Computed values

DSH predicts that a neutral H interstitial defect (H(i)) in cubic barium fluoride (Fm-3m, no. 225) (periodic cell with 24 atoms) has a calculated widest gap in the density of states around EF of 8.850 eV, a calculated HOMO-LUMO gap of 8.850 eV, a total spin magnetic moment of the cell of 1 μB and a maximum atom-resolved spin moment of 0.873 μB. In experiments on undoped BaF2 (Fm-3m), the band gap is 10.5 eV. LDA gives tavorite LiCoSO4F (remark: doubtful) a calculated widest gap in the density of states around EF of 0.692 eV. DD-RSH-CAM predicts that Rb2PdO2 (Immm, no. 71) has a calculated widest gap in the density of states around EF of 4.899 eV and a calculated HOMO-LUMO gap of 4.899 eV. HSE06 predicts that a neutral Sb monovacancy (V(Sb)) (next to 4 Ga) in InGa4AlSb6 (P2, no. 3) (periodic cell with 24 atoms) (remark: doubtful) has a calculated widest gap in the density of states around EF of 0.460 eV, a total spin magnetic moment of the cell of 0.250 μB and a maximum atom-resolved spin moment of 0.023 μB. HSE06+D3(BJ) gives Zn substituting for Al (next to 1 In and 3 Se) in InGa2AlSe4 (P3m1) (1 in 6) a calculated widest gap in the density of states around EF of 1.238 eV and a calculated HOMO-LUMO gap of 0.000 eV. DD-RSH-CAM gives a C-on-S substitution (C(S)) in tin disulfide (I4_1/amd, no. 141) (1 out of 16) a calculated widest gap in the density of states around EF of 1.730 eV and a calculated HOMO-LUMO gap of 1.730 eV. When undoped SnS2 (CdI2 type, P-3m1) is measured, the band gap is 2.22 eV (single crystal, 300 K, indirect, allowed transitions, optical absorption). HSE06 gives Mg2Cd4Se5Te (P1, no. 1) a calculated widest gap in the density of states around EF of 1.836 eV and a calculated HOMO-LUMO gap of 1.836 eV. PBEsol+D3 predicts that a Br-on-S substitution (Br(S)) (next to 3 Cu and 1 Si) in Cu2SiS3 (Cmc2_1, no. 36) (1 out of 18) (remark: doubtful) has a calculated widest gap in the density of states around EF of 0.403 eV. Measurements on undoped Cu2SiS3 (phase not stated) find a band gap of 2.56 eV. DD-RSH-CAM gives N substituting for O (4-fold site) in LiO2 (P21/c) (1 in 32) a calculated widest gap in the density of states around EF of 2.854 eV, a calculated HOMO-LUMO gap of 2.854 eV, a total spin magnetic moment of the cell of 1 μB and a maximum atom-resolved spin moment of 0.432 μB. r2SCANh predicts that BaSrTe2 (R3m) has a calculated widest gap in the density of states around EF of 2.630 eV and a calculated HOMO-LUMO gap of 2.630 eV. evGW@r2SCAN predicts that C substituting for Ge in ilmenite-type MgGeO3 (R-3) (1 in 8) has a calculated widest gap in the density of states around EF of 6.578 eV and a calculated HOMO-LUMO gap of 6.578 eV. In experiments on undoped MgGeO3 (Pbca), the optical gap is 5.68 eV (polycrystal, 295 K, diffuse reflectance). GW (G₀W₀@r2SCAN) gives monoclinic indium vanadate (C2/m, no. 12) a calculated widest gap in the density of states around EF of 5.444 eV and a calculated HOMO-LUMO gap of 5.444 eV. RS-DDH gives K4PdP2S8 (P-1, no. 2) a calculated widest gap in the density of states around EF of 3.651 eV and a calculated HOMO-LUMO gap of 3.651 eV. r2SCANh predicts that Pd substituting for Cu in Cu2MnSiSe4 (Pmn21) (1 in 8) (remark: doubtful) has a calculated widest gap in the density of states around EF of 0.951 eV. r2SCAN predicts that Rb3VCO8 (Cm) has a calculated widest gap in the density of states around EF of 2.651 eV and a calculated HOMO-LUMO gap of 2.651 eV. r2SCAN+SOC gives a Sn-on-Ga substitution (Sn(Ga)) (site 2 of 2) in ordered Sc0.625Ga0.375N (P2/m, no. 10) (1 out of 6) a calculated widest gap in the density of states around EF of 1.544 eV and a calculated HOMO-LUMO gap of 0.000 eV.